Within HSE12s, In2Ga2N3As (space group Pm) is found to have an average volume per atom of 15.7 Å³ per atom.
La3AgN3 (space group P4/mmm) was studied in r²SCAN, where its electronic density of states near the Fermi level (within about 0.2 eV) equals 0.300 states/eV per atom.
Within LDA, KGeP (space group P3m1) is found to have an electron effective mass of 0.26 m_e.
Within PBEsol, Sn2GeSi (space group P3m1) (remark: without LO-TO splitting) is found to have a top zone-centre optical mode of 322 cm^-1.
ZrTiSe2Te2 (space group P3m1) was studied in optB88-vdW, where its average volume per atom equals 27.2 Å³ per atom.
Zr4NiSi (space group I422) was studied in PBEsol, where its ab-plane ρ × λ equals 16.13 10⁻¹⁶ Ω m², its product of resistivity and electron mean free path along the c direction equals 11.07 10⁻¹⁶ Ω m², its Poisson's ratio from the Hill-averaged bulk and shear moduli equals 0.406, its aggregate compressional wave velocity V_P equals 4.770 km s⁻¹, its polycrystalline transverse sound velocity equals 1.898 km s⁻¹ and its Debye temperature Θ_D from the average sound velocity equals 243.2 K.
CuIn3Sb2Te2 (space group P-4m2) (ε_[100] = -2%, uniaxial) was studied in HISS, where its calculated minimum vertical band gap equals 0.857 eV, its strain-induced change in total energy equals 2.794 meV atom⁻¹ and its uniaxial stress (+ tensile, − compressive) equals -1.396 GPa.
Within PBEsol, Sr2LaAl9 (space group R-3m) is found to have a lowest Γ-point phonon frequency excluding acoustic modes (imaginary reported as negative) of 86.42 cm^-1, a phonon contribution to the basal-plane electrical resistivity at 300 K of 32.74 uOhm cm, a 300 K lattice-scattering resistivity along c of 41.79 uOhm cm, a λ_e-ph of 0.435 and an electron mean free path λ (300 K) of 6.218 nm.
Within PBEsol, BaWAs3 (space group C2/m) is found to have a ΔH_f of -0.24 eV per atom.
Within PET-OMAD-S (machine-learned potential), ZnO (space group P63/m) is found to have an average volume per atom of 14.2 Å³ per atom. As measured, ZnO (P63mc) has a volume of 11.80 Å³/atom (diffraction).
Within DD-r2SCANH, SrZrSO6 (space group P312) (+2.4% shear strain between [11-20] and [0001]) is found to have a calculated energy gap of 5.41 eV.
cobalt phosphosulfide (CoPS) (space group P213) was studied in PBEsol, where its average volume per atom equals 12.7 Å³ per atom.
Heusler TaCo2Al ((001)-plane biaxial strain: -1.5%) was studied in HSE06, where its lowest Γ-point phonon frequency excluding acoustic modes (imaginary reported as negative) equals 199.6 cm^-1.
MgIn2SnAs4 (space group I-42m) ((001)-plane biaxial strain: +1%) was studied in HSE06 (remark: without LO-TO splitting), where its top zone-centre optical mode equals 281 cm^-1.
Within r²SCAN, CsK2Cu3As2 (space group R-3m) (P = 8 GPa) is found to have a volume strain ε_V of -17.17 %.
Within SOGGA, Tl2ZrCl4I2 (space group C2/m) is found to have a mean electronic dielectric constant ε_∞ of 4.566 and a polarization-averaged long-wavelength refractive index of 2.137.
In2Ga3P3Se3 (space group Pmm2) was studied in DD-r2SCANH, where its calculated energy gap equals 1.52 eV.
Within r²SCAN, NbPtAl (space group F-43m) (remark: without LO-TO splitting) is found to have a top zone-centre optical mode of 285 cm^-1.
magnesium cyanamide (MgCN2) (space group P63/mmc) was studied in rSCAN, where its calculated energy gap equals 4.14 eV.
Hf3TaC4 (space group Pmmm) was studied in r2SCAN-L, where its average volume per atom equals 12.1 Å³ per atom.
Ga2Al2As2PSb (space group P2) was studied in vdW-DF3-opt2, where its hole eff. mass (directional harmonic avg.) equals 0.143 m_e and its ΔE_mix vs. Cmm2 Ga2Al2As3Sb and Cmm2 Ga2Al2P3Sb equals 2.538 meV atom⁻¹.
Within r²SCAN, Cd2HgZnSe4 (space group P-4m2) is found to have a unit cell dimension a of 4.245 angstrom, a c of 12.16 angstrom, a ρ_calc of 6.115 g/cc and a mean nearest-neighbour distance of 2.589 angstrom.
Within r²SCAN, HfTi2 (space group P-6m2) (remark: doubtful: two programs disagree under PBEsol) is found to have a 300 K lattice-scattering resistivity along c of 59.48 uOhm cm.
Within rVV10, Sn2SiS2Se4 (space group P3m1) is found to have a ΔH_f of -0.29 eV per atom.
Within PBEsol, LaZnSi (space group P4/nmm) is found to have a bulk modulus K of 56 GPa.
Within PET-MAD-S 1.6 (machine-learned potential), CaMgSi3 (space group Pmn21) is found to have a bulk modulus K of 52 GPa.
Within PBEsol, YRuIrSi2 (space group I-4m2) is found to have a ΔH_f of -1.07 eV per atom.
Within AM05, Mg3Zn3Se5Te (space group P3m1) (remark: doubtful: it includes the strain energy of another functional's geometry) is found to have a ΔH_f of -0.87 eV per atom.
β-germanium nitride (space group P63/m) was studied in PBEsol (remark: without LO-TO splitting), where its top zone-centre optical mode equals 890 cm^-1. In the lab, Ge3N4 (Fd-3m) shows a highest zone-centre phonon of 854 cm⁻¹ (polycrystal, Raman).
Within SOGGA11, YSc2In2N5 (space group I4/mmm) is found to have a calculated energy gap of 0.76 eV.
Within TM, MgAg2GeTe4 (space group I-42m) is found to have a calculated energy gap of 0.26 eV.
Within PET-OMat-S (machine-learned potential), MnFeZn4 (space group P4/mmm) is found to have a c44 of 59.49 GPa, a Poisson's ratio from the Hill-averaged bulk and shear moduli of 0.320, an aggregate compressional wave velocity V_P of 4.369 km s⁻¹, a polycrystalline transverse sound velocity of 2.248 km s⁻¹ and a Debye temperature Θ_D from the average sound velocity of 314.0 K.